Simulation summary

DFT (PBEsol) predicts that V2MoSi (P42/mmc) (remark: doubtful: the average over energy may be far from the value at the Fermi level itself, and can even change the other way) has a mean density of states in a window of roughly ±0.4 eV centred on EF of 0.796 states/eV per atom.
r2SCAN meta-GGA gives a K dopant on a Ba site in double perovskite Ba₂CdReO₆ (1 in 8) a mean density of states in a window of roughly ±0.4 eV centred on EF of 0.363 states/eV per atom, a spin polarisation of the electronic states near the Fermi level of 76.08 %, a total spin moment ms of the cell of 3 μB and a maximum local spin moment of 0.410 μB.
HSE06 hybrid DFT predicts that La2Cu2O5 (Cm) has a mean density of states in a window of roughly ±0.4 eV centred on EF of 0.040 states/eV per atom, a spin polarisation of the electronic states near the Fermi level of -27.03 % and a maximum local spin moment of 0.753 μB.
r²SCAN+rVV10 gives La2Ir4CoAs3 (P-4m2) a mean density of states in a window of roughly ±0.4 eV centred on EF of 0.469 states/eV per atom, a spin polarisation of the electronic states near the Fermi level of -14.00 % and a maximum local spin moment of 2.127 μB.
r2SCAN meta-GGA predicts that Pd₃Tl₂SeS (#160) has a mean density of states in a window of roughly ±0.4 eV centred on EF of 0.522 states/eV per atom, a G_VRH of 16.01 GPa, a Young's modulus E in the Hill approximation of 43.95 GPa, an E_mix (ref. Pd₃Tl₂Se₂ and Pd₃Tl₂S₂, both R-3m) of 1.360 meV atom⁻¹, a Poisson's ratio from the Hill-averaged bulk and shear moduli of 0.373 and a polycrystalline longitudinal sound velocity of 2.866 km s⁻¹.
DFT (PBEsol) gives Mg₄FePt₅Pd₄ (#9) (far pair) a mean density of states in a window of roughly ±0.4 eV centred on EF of 0.591 states/eV per atom, a spin polarisation of the electronic states near the Fermi level of -23.88 %, a total spin moment ms of the cell of 7.265 μB, a maximum local spin moment of 3.110 μB and a pair interaction energy (negative = attractive) of 0.109 eV.
r2SCAN meta-GGA predicts that O substituting for S (site 2 of 4) in Hf4S4SeTe3 (P3m1) (1 in 12) has a mean density of states in a window of roughly ±0.4 eV centred on EF of 0.217 states/eV per atom.
HSE06 hybrid DFT gives Sr₂Cu₃ZnSn₄ (#21) a mean density of states in a window of roughly ±0.4 eV centred on EF of 0.291 states/eV per atom.
DFT (PBEsol) gives a Co dopant on a Pt site (site 1 of 3) in Sr₂HfPt₄Ge₃ (#21) (1 in 12) a mean density of states in a window of roughly ±0.4 eV centred on EF of 0.558 states/eV per atom, a spin polarisation of the electronic states near the Fermi level of 0.32 %, a total spin moment ms of the cell of 1.379 μB and a maximum local spin moment of 1.031 μB.
DFT (PBEsol) gives Zr substituting for Au in Pd2Au (I4/mmm) (1 in 9) a mean density of states in a window of roughly ±0.4 eV centred on EF of 0.994 states/eV per atom.
BEEF-vdW gives a neutral Pb vacancy in YbPb (#123) (32-atom cell) (remark: doubtful) a mean density of states in a window of roughly ±0.4 eV centred on EF of 0.448 states/eV per atom.
DFT (PBEsol) predicts that a neutral Ni vacancy in CaPdNi₂ (#166) (36-atom cell) has a mean density of states in a window of roughly ±0.4 eV centred on EF of 0.975 states/eV per atom, a spin polarisation of the electronic states near the Fermi level of -24.85 %, a total spin moment ms of the cell of 5.851 μB and a maximum local spin moment of 0.400 μB.
rev-vdW-DF2 gives a neutral Ta vacancy (site 1 of 3) in Ta₆MoC₇ (#12) (42-atom cell) a mean density of states in a window of roughly ±0.4 eV centred on EF of 0.294 states/eV per atom.
As measured, Mn3N2 (I4/mmm) has an ordered moment of 3.4 μB (for Mn, 11 K, neutron powder diffraction). DFT-LDA gives eta-manganese(II) nitride (remark: not the ground state) a mean density of states in a window of roughly ±0.4 eV centred on EF of 0.988 states/eV per atom, a spin polarisation of the electronic states near the Fermi level of -9.20 % and a maximum local spin moment of 2.632 μB.
v2-sregTM predicts that a W dopant on a Cr site in CrPt₂Ni (#123) (25% W) has a mean density of states in a window of roughly ±0.4 eV centred on EF of 0.943 states/eV per atom, a spin polarisation of the electronic states near the Fermi level of 40.37 %, a total spin moment ms of the cell of 10.2 μB and a maximum local spin moment of 3.007 μB.
rev-vdW-DF2 gives ZrTa₃Ir₄Si₄ (#6) a mean density of states in a window of roughly ±0.4 eV centred on EF of 0.410 states/eV per atom.
DFT-LDA predicts that TiNbMo₅ (#42) has a mean density of states in a window of roughly ±0.4 eV centred on EF of 0.837 states/eV per atom.
HSE06 hybrid DFT gives a neutral Cr-on-Fe antisite defect in Mo₂Cr₃Fe (#166) (24-atom cell) a mean density of states in a window of roughly ±0.4 eV centred on EF of 0.773 states/eV per atom.
HSE06 hybrid DFT predicts that ZrCoGa₂ (#63) has a mean density of states in a window of roughly ±0.4 eV centred on EF of 0.420 states/eV per atom.
DFT (PBEsol) gives a Ge dopant on an Al site in Nb₄AlC₂P (#187) (1 in 4) a mean density of states in a window of roughly ±0.4 eV centred on EF of 0.382 states/eV per atom.
DFT (PBEsol) predicts that a neutral Sc-on-Zr antisite defect in ScZr₄ (#12) (30-atom cell) has a mean density of states in a window of roughly ±0.4 eV centred on EF of 1.396 states/eV per atom.
DFT (PBEsol) gives Zr substituting for Ca in BaCaMg (C2/m) (1 in 12) a mean density of states in a window of roughly ±0.4 eV centred on EF of 1.279 states/eV per atom.
SCAN+rVV10 gives Ga substituting for Si in FeCoSi (Pnma) (12.5% Ga) a mean density of states in a window of roughly ±0.4 eV centred on EF of 0.645 states/eV per atom, a spin polarisation of the electronic states near the Fermi level of -43.14 %, a total spin moment ms of the cell of 24.31 μB and a maximum local spin moment of 2.565 μB.
DFT (PBEsol) predicts that a N dopant on a C site (site 4 of 5) in NbWSi₃C₅ (#156) (1 in 20) has a mean density of states in a window of roughly ±0.4 eV centred on EF of 0.320 states/eV per atom.
DFT-LDA gives a neutral Hf-on-Zn antisite defect (site 3 of 3) in Hf₆CuZn₅ (#12) (24-atom cell) a mean density of states in a window of roughly ±0.4 eV centred on EF of 0.925 states/eV per atom.
MS0 predicts that a neutral In-on-Sb antisite defect (next to 6 In and 2 Sb) in In₆AsSb₅ (#38) (24-atom cell) has a mean density of states in a window of roughly ±0.4 eV centred on EF of 0.377 states/eV per atom.
HSEsol gives a Nb dopant on a Ti site in TiSe₂ (titanium diselenide) (#12) (1 in 12) a mean density of states in a window of roughly ±0.4 eV centred on EF of 0.238 states/eV per atom.
SOGGA gives LuCuCoAsP (C2221) a mean density of states in a window of roughly ±0.4 eV centred on EF of 0.383 states/eV per atom.
HLE17 gives neutral H at an interstitial site in Ti₆NbMoC₄ (#160) (24-atom cell) a mean density of states in a window of roughly ±0.4 eV centred on EF of 0.807 states/eV per atom.
DFT (PBEsol) gives an As dopant on a Ge site (site 1 of 7) in Ge₇Si₆C₃ (#160) (14.3% As) a mean density of states in a window of roughly ±0.4 eV centred on EF of 0.182 states/eV per atom.
TM predicts that Ca₂NiAgC (#123) has a mean density of states in a window of roughly ±0.4 eV centred on EF of 0.394 states/eV per atom.
HSE06 hybrid DFT gives LaScCu₄ (#65) a mean density of states in a window of roughly ±0.4 eV centred on EF of 0.567 states/eV per atom.